Q: What does LDA give for B2 AuCd (space group #221)?
A: The DOS within ~0.2 eV of EF is 0.235 states/eV per atom and the Fermi-surface average of vF is 15.29 10⁵ m/s.

Task: estimate the r2SCAN result for HfTiCl6 (hafnium titanium chloride) (space group #149) (under 3 GPa).
Answer: theoretical bandgap energy 0.0 eV

Task: estimate the PET-MAD-S 1.6+D3(BJ) (machine-learned potential) result for CdTeMoO6 (space group #113) (+2% biaxial (001) strain at constant perpendicular cell length).
Answer: strain energy 6.776 meV per atom and mean in-plane stress (negative in compression) 3.728 GPa

Q: What does LDA (VWN) give for rock-salt CdSe (relaxed from the rocksalt structure) (remark: doubtful)?
A: The DOS within ~0.4 eV of EF is 0.203 states/eV per atom.

Task: estimate the PET-OMat-S (machine-learned potential) result for t-HfO2 (under uniaxial strain of -2% in the [001] direction) (remark: without LO-TO splitting).
Answer: top zone-centre optical mode 659 cm⁻¹
Experiment gives unstrained HfO2 (P21/c) a highest zone-centre phonon of 773 cm⁻¹ (Raman scattering).

Task: estimate the PBEsol result for tetragonal perovskite SrRuO3 (space group #140) (under uniaxial strain of -0.75% in the [100] direction).
Answer: magnetization M 0.3 μ_B/atom
In the lab, unstrained SrRuO3 (perovskite) shows a saturation moment per atom of 0.32 μB (approximate, ground state).

Task: estimate the PBEsol result for In5NAs4 (space group #119).
Answer: V/N 25 Å3/atom

Q: What does LDA give for PbTiTe3 (lead titanium telluride) (space group #38)?
A: The lowest zone-center optical phonon frequency (negative if imaginary) is 34.13 cm⁻¹.

Task: estimate the HSE06 result for a sheet of InSe (-1% biaxial strain in its plane).
Answer: theoretical Eg^dir 2.413 eV

Task: estimate the HSE06 result for NaVP2S7 (space group C2).
Answer: theoretical bandgap energy 2.4 eV

Q: What does PBE give for intermetallic CoPtPdMn (space group #47) (under uniaxial strain of -0.8% in the [010] direction)?
A: The DOS within ~0.4 eV of EF is 1.032 states/eV per atom, the maximum site-projected spin moment is 3.535 Bohr magnetons, the strain energy is 0.384 meV per atom and the uniaxial stress (tension positive) is -1.130 GPa.

Q: What does PET-OMat-S (machine-learned potential) give for SrNb2C2 (strontium niobium carbide) (space group #10) (-2% biaxial strain parallel to (001))?
A: The V/N is 17 Å3/atom.

Q: What does MACE-MPA-0 (machine-learned potential) give for ScYAl2O6 (scandium yttrium aluminum oxide) (space group #123) (remark: without LO-TO splitting)?
A: The top zone-centre optical mode is 841 cm⁻¹.

Task: estimate the PBE result for intermetallic Mn2NiZnAl4 (space group #47) (-4.5% biaxial (001) strain at constant perpendicular cell length).
Answer: DOS within ~0.2 eV of EF 0.385 states/eV per atom, electron spin polarization in an energy window around EF -3.93 %, maximum site-projected spin moment 2.233 Bohr magnetons, strain energy 55.06 meV per atom and mean in-plane stress (negative in compression) -16.30 GPa

Q: What does HSE06 give for Zn2SSe (space group P-4m2)?
A: The theoretical Eg^dir is 2.785 eV.

Q: What does MS2 give for intermetallic Lu2ScIn9 (space group #164) (remark: doubtful: it includes the strain energy of another functional's geometry)?
A: The heat of formation is -0.4 eV/atom.